First-principles data

rev-vdW-DF2 run on 1T-FeCl2 (P-3m1), on the lattice of FeBr2 finished: DOS within ~0.2 eV of EF = 1.106 states/eV per atom, mean Fermi velocity ⟨vF⟩ = 1.056 10⁵ m/s, spin polarization around the Fermi energy = -100 %, largest atomic spin magnetic moment = 3.528 μ_B; vs experiment: unstrained FeCl2 (hexagonal, R-3m): ordered moment = 4.4 μB (for Fe, neutron diffraction)
HSE06@PBE run on BeZnSeTe (Pmm2), (100) in-plane biaxial strain of +3.6% finished: computed Eg (direct) = 1.806 eV
PBEsol run on Ga5NSb4 (I-4) finished: E_f = -0.10 eV/atom
r2SCAN run on SnSi3O8 (Cmmm), sheared by +3.38% between the [010] and [001] axes finished: electron effective mass = 0.37 m₀
PBEsol run on Nb2CoCu (P4/mmm) finished: V/N = 14.4 A^3/atom
PBEsol run on Sr2Ca2Sb2O (Imm2) finished: V/N = 27.5 A^3/atom
HSE03 run on anatase TiO2 (I4_1/amd), external pressure of 6 GPa finished: computed Eg (direct) = 3.764 eV; vs experiment: TiO2 (anatase, I41/amd) at ambient pressure: smallest direct gap = 3.5 eV
r2SCAN run on Mg2SSe (R3m) finished: static k value = 6.5
MS2 run on TiNbCN (P4/mmm) finished: DOS within ~0.2 eV of EF = 0.365 states/eV per atom, mean Fermi velocity ⟨vF⟩ = 7.588 10⁵ m/s
PBE run on Ta4OsFe2Ir (R-3m) finished: V/N = 15.6 A^3/atom
LDA run on InSbSe2Te (R3m) (remark: without LO-TO splitting) finished: highest optical phonon frequency at Γ = 189 cm⁻¹
SevenNet-l3i5 (machine-learned potential) run on C49 HfSi2 (Cmcm) finished: V/N = 16.4 A^3/atom; vs experiment: volume = 16.23 Å³/atom (diffraction)
PET-OMat-S (machine-learned potential) run on WVO4 (P2_1/c), (010) in-plane biaxial strain of -0.8% finished: E_strain = 1.241 meV/atom, average in-plane stress (tensile positive) = -2.134 GPa
PBEsol run on Sn5S9Se, nanosheet, in-plane εxx = εyy = +1% finished: computed band gap = 1.16 eV
vdW-DF run on cubic RbCdF3 (Pm-3m) (remark: without LO-TO splitting) finished: highest optical phonon frequency at Γ = 370 cm⁻¹
r²SCAN+SOC run on zinc-blende CdTe (F-43m), +1% uniaxial strain along [111] finished: E_strain = 0.568 meV/atom, axial stress under uniaxial loading (tensile positive) = 0.514 GPa
PBEsol run on MgAl2H8, sheet, +0.5% biaxial strain in its plane finished: E_strain = -0.002 meV/atom, mean normal membrane stress (tension positive) = 0.131 N/m
r2SCAN run on RuNiCu2 (Cm), (100) in-plane biaxial strain of +2% finished: DOS within ~0.2 eV of EF = 0.784 states/eV per atom, mean Fermi velocity ⟨vF⟩ = 2.508 10⁵ m/s, spin polarization around the Fermi energy = -39.17 %, largest atomic spin magnetic moment = 0.665 μ_B
PBE+U run on PbNiAsO4 (P-1) finished: net spin moment = 0.00 μB per atom
PBEsol run on SnSi4CGe4 (Cm) finished: V/N = 19.8 A^3/atom
PBE run on Pt finished: V/N = 15.6 A^3/atom; vs experiment: volume = 15.09 Å³/atom (diffraction)
GW (G0W0@PBEsol) run on AlGaO3 (R3c), +3.6% biaxial strain in the (0001) plane finished: computed Eg (direct) = 5.550 eV; vs experiment: AlGaO3 (alloy, R-3c): band gap = 6.45 eV (film, XPS energy-loss onset)
PBE run on BeSO4 (F-43m) finished: E_f = -1.75 eV/atom; vs experiment: BeSO4 (tetragonal, I-4): formation enthalpy = -1200.8 kJ/mol, or -2.0742 eV/atom (298 K)
PBEsol run on CsCl-type CsI finished: electron effective mass = 0.28 m₀; vs experiment: electron mass = 0.96 m_e (CsCl type, polaron mass)
PET-MAD-S 1.6 (machine-learned potential) run on Pb3ZrTi2O9 (Cm), +1% biaxial strain in the (001) plane finished: V/N = 13.6 A^3/atom
r2SCAN run on Cs2LiInCl6 (P4/mmm) finished: harmonic average of the effective mass of holes over crystal directions = 1.764 m₀
SevenNet-l3i5 (machine-learned potential) run on Cu3Au-type PtCu3, keeping the PtNi3 lattice finished: K0 = 254 GPa
PBE run on MgZn3O4 (Pmm2) finished: largest O–ligand distance in the first coordination shell = 2.011 Å
rev-vdW-DF2 run on Na2Co3F8 (R-3m) finished: V/N = 13.1 A^3/atom
rev-vdW-DF2 run on HfMoSeTe3 (P3m1), (0001) in-plane biaxial strain of +2% finished: V/N = 26.9 A^3/atom
rev-vdW-DF2 run on Li2IrZn (F-43m) finished: lowest ω_opt(Γ) (< 0 if imaginary) = 157.3 cm⁻¹
r2SCAN run on ZrPdSi4 (Amm2) finished: DOS within ~0.2 eV of EF = 0.483 states/eV per atom